1. GaSi3 (Fm-3m): DFT (LDA) volume 15 A^3/atom
2. chalcopyrite InLiSe2: DFT-PBEsol volume 26 A^3/atom
3. CuPt-ordered AlAs2Ga: MACE-MPA-0 (machine-learned potential) volume 24 A^3/atom
4. Hf2GeSiO8 (I-4): DFT (r2SCAN) volume 10 A^3/atom
5. rhombohedral Li8O6W (R-3): MACE-MPA-0 (machine-learned potential) volume 9 A^3/atom
6. monoclinic MoNbW2 (Pm): DFT-PBE volume 16 A^3/atom
7. monoclinic HfN3TiZr (C2/c): MACE-MPA-0 (machine-learned potential) volume 11 A^3/atom
8. trigonal Bi2GeSb2Te7 (P3m1), -1.5% biaxial strain in the (0001) plane: DFT (LDA) volume 30 A^3/atom
9. wurtzite BeO (P6_3mc), +1.5% uniaxial strain along [0001]: DFT-PBEsol volume 7 A^3/atom [measured: unstrained BeO (P63mc): volume = 6.90 Å³/atom (diffraction)]
10. ZrPd4AuZn2 (R-3m), at 5 GPa: DFT-PBE volume 16 A^3/atom
11. orthorhombic BaO6SrZr2 (Amm2): PET-OMat-S (machine-learned potential) volume 15 A^3/atom
12. fluorite-type O2Si: DFT-PBE volume 8 A^3/atom [measured: O2Si (P3221): volume = 12.56 Å³/atom (diffraction)]